Simulation summary

With r²SCAN, we obtain for LaFeGe in I4$_1$md (remark: not the ground state) a DOS within ~0.2 eV of E$_F$ of 0.619 states/eV per atom, a spin polarisation near the Fermi level of -38.73 % and a largest atomic spin magnetic moment of 2.919 μB.

Calculations on LaRu$_2$ in Fd$\bar{3}$m (at the lattice parameters of LaCo$_2$) with GGA-PBEsol yield a DOS within ~0.2 eV of E$_F$ of 1.277 states/eV per atom.

Calculations on AgSn4 in I4/mmm with GGA-PBEsol (remark: doubtful) yield a DOS within ~0.2 eV of E$_F$ of 0.457 states/eV per atom.

Calculations on BaY$_2$Ag$_3$ in P4/mmm with GGA-PBEsol yield a DOS within ~0.2 eV of E$_F$ of 0.711 states/eV per atom, a polarization-averaged intraband plasma energy of 4.309 eV, a basal-plane Drude plasma energy ħω_p of 4.875 eV, a Drude plasma energy ħω_p along the c axis of 2.858 eV, a directionally averaged resistivity–mean free path product of 13.86 10⁻¹⁶ Ω m² and an ab-plane ρ × λ of 11.19 10⁻¹⁶ Ω m².

As measured, Pd2Si (P-62m) has a plasma energy of 2.8 eV (Drude fit to optical constants). With r²SCAN, we obtain for Pd$_2$Si (palladium silicide) in R$\bar{3}$m a DOS within ~0.2 eV of E$_F$ of 0.228 states/eV per atom, a polarization-averaged intraband plasma energy of 6.183 eV, a basal-plane Drude plasma energy ħω_p of 6.421 eV, a Drude plasma energy ħω_p along the c axis of 5.677 eV, a directionally averaged resistivity–mean free path product of 13.08 10⁻¹⁶ Ω m² and an ab-plane ρ × λ of 12.61 10⁻¹⁶ Ω m².

Calculations on PtAu in Pmmn with MS2 yield a DOS within ~0.2 eV of E$_F$ of 0.978 states/eV per atom, a mean Fermi velocity ⟨v$_F$⟩ of 3.770 10⁵ m/s and a total energy with respect to the CuPt structure type of 30.61 meV/atom.

Calculations on Rb$_3$ZnF$_6$ in P$\bar{1}$ (at the lattice parameters of K$_3$ZnF$_6$) with vdW-DF-C09 yield a DOS within ~0.2 eV of E$_F$ of 0.757 states/eV per atom.

With optB88-vdW, we obtain for Co$_3$CuAl$_2$ in P4mm (+3% equibiaxial strain in (001), other strain components zero) a DOS within ~0.2 eV of E$_F$ of 0.790 states/eV per atom, a spin polarisation near the Fermi level of -38.78 %, a largest atomic spin magnetic moment of 1.410 μB, an E$_{strained}$ − E$_{unstrained}$ of 20.77 meV/atom and a direction-averaged in-plane stress σ$_{ip}$ (positive for tension) of 8.984 GPa.

With HSE12, we obtain for Hf2ZrVN4 in P3m1 (on the lattice of Hf2ZrTaN4) a DOS within ~0.2 eV of E$_F$ of 0.297 states/eV per atom.

When unstrained Ta (Im-3m) is measured, the plasma energy is 7.2 eV (295 K, Drude fit). Calculations on α-tantalum (biaxially strained by -1.5% in the (111) plane) with optB86b-vdW yield a DOS within ~0.2 eV of E$_F$ of 1.365 states/eV per atom, a mean Fermi velocity ⟨v$_F$⟩ of 5.912 10⁵ m/s, a polarization-averaged intraband plasma energy of 9.073 eV, a basal-plane Drude plasma energy ħω_p of 9.060 eV, a Drude plasma energy ħω_p along the c axis of 9.100 eV and a directionally averaged resistivity–mean free path product of 4.120 10⁻¹⁶ Ω m².

Calculations on AlGa$_2$Ge in P4/mmm with LDA yield a DOS within ~0.2 eV of E$_F$ of 0.386 states/eV per atom.

Calculations on ScHfRuPt in F$\bar{4}$3m with HISS+SOC yield a DOS within ~0.2 eV of E$_F$ of 0.569 states/eV per atom and a mean Fermi velocity ⟨v$_F$⟩ of 5.177 10⁵ m/s.

Calculations on Mn$_2$GeSe$_4$ in Cmmm with optB86b-vdW (remark: not the ground state) yield a DOS within ~0.2 eV of E$_F$ of 0.402 states/eV per atom and a largest atomic spin magnetic moment of 3.977 μB.

With HSE12s, we obtain for Al$_3$Ga$_2$N$_4$As in R3m a DOS within ~0.2 eV of E$_F$ of 0.091 states/eV per atom.

With GAM, we obtain for In$_2$SeS in R3m (at the lattice parameters of Y$_2$SeS) a DOS within ~0.2 eV of E$_F$ of 0.089 states/eV per atom.

With GGA-PBEsol, we obtain for Co$_5$Ni in P4/mmm a DOS within ~0.2 eV of E$_F$ of 1.092 states/eV per atom, a spin polarisation near the Fermi level of -71.84 %, a G$_H$ of 120.0 GPa, an E$_{VRH}$ of 308.6 GPa, a c$_{11}$ of 435.9 GPa and a c$_{12}$ of 97.81 GPa.

Calculations on Pt$_3$Pd in I4/mmm (+3% equibiaxial strain in (001), other strain components zero) with LDA (VWN) yield a DOS within ~0.2 eV of E$_F$ of 1.984 states/eV per atom and a mean Fermi velocity ⟨v$_F$⟩ of 2.790 10⁵ m/s.

Calculations on Ti$_3$Al (trititanium aluminide) in Pm$\bar{3}$m (at the lattice parameters of Ti$_3$In) with HSE06 yield a DOS within ~0.2 eV of E$_F$ of 0.701 states/eV per atom.

With LDA, we obtain for NaFeSe$_2$ in I$\bar{4}$m2 (remark: not the ground state) a DOS within ~0.2 eV of E$_F$ of 0.838 states/eV per atom, a mean Fermi velocity ⟨v$_F$⟩ of 2.908 10⁵ m/s and a largest atomic spin magnetic moment of 0.000 μB.

With GGA-PBEsol, we obtain for In$_3$BP$_3$Sb in P3m1 (at the lattice parameters of Ga$_3$BP$_3$Sb) a DOS within ~0.2 eV of E$_F$ of 0.201 states/eV per atom.

Calculations on PdPtGe in P63mc with optB88-vdW yield a DOS within ~0.2 eV of E$_F$ of 0.361 states/eV per atom.

Calculations on Pt$_3$Si$_2$ in R$\bar{3}$m (at the lattice parameters of Co$_3$Si$_2$) with LDA yield a DOS within ~0.2 eV of E$_F$ of 0.307 states/eV per atom.

With HISS, we obtain for TiRuPtCu in Pmmm a DOS within ~0.2 eV of E$_F$ of 0.525 states/eV per atom and a mean Fermi velocity ⟨v$_F$⟩ of 4.142 10⁵ m/s.

With r²SCAN, we obtain for hexagonal Pd$_2$Ge (biaxially strained by +1% in the (0001) plane) a DOS within ~0.2 eV of E$_F$ of 0.234 states/eV per atom, an E$_{strained}$ − E$_{unstrained}$ of 1.402 meV/atom and a direction-averaged in-plane stress σ$_{ip}$ (positive for tension) of 1.363 GPa.

Calculations on BaMoAsO$_6$ in P312 with vdW-DF2 yield a DOS within ~0.2 eV of E$_F$ of 0.219 states/eV per atom and a largest atomic spin magnetic moment of 0.000 μB.

With HSE06, we obtain for AlCo$_3$Ge$_2$ in P6/mmm (at the lattice parameters of SnCo$_3$Ge$_2$) a DOS within ~0.2 eV of E$_F$ of 0.236 states/eV per atom, a spin polarisation near the Fermi level of -15.32 % and a largest atomic spin magnetic moment of 0.635 μB.

With r²SCAN, we obtain for Pt$_5$Mg in P4/mmm a DOS within ~0.2 eV of E$_F$ of 1.148 states/eV per atom.

With GGA-PBEsol, we obtain for HfHgSe$_2$ in R$\bar{3}$m (at the lattice parameters of HfHgS$_2$) a DOS within ~0.2 eV of E$_F$ of 0.176 states/eV per atom and a mean Fermi velocity ⟨v$_F$⟩ of 3.688 10⁵ m/s.

With LDA, we obtain for MgY$_2$Cu in P4/mmm (at the lattice parameters of MgY$_2$Ag) a DOS within ~0.2 eV of E$_F$ of 1.112 states/eV per atom and a mean Fermi velocity ⟨v$_F$⟩ of 2.519 10⁵ m/s.

With MS-PBEl, we obtain for Hf$_3$Ni$_2$Cu in P4/mmm a DOS within ~0.2 eV of E$_F$ of 0.953 states/eV per atom.

Calculations on TaRu$_5$Si$_4$ in P4/mmm (at 8 gigapascals) with WC yield a DOS within ~0.2 eV of E$_F$ of 0.354 states/eV per atom.

With r²SCAN, we obtain for In4PAsBi2 in P-42m (on the lattice of In4PAsSb2) a DOS within ~0.2 eV of E$_F$ of 0.021 states/eV per atom.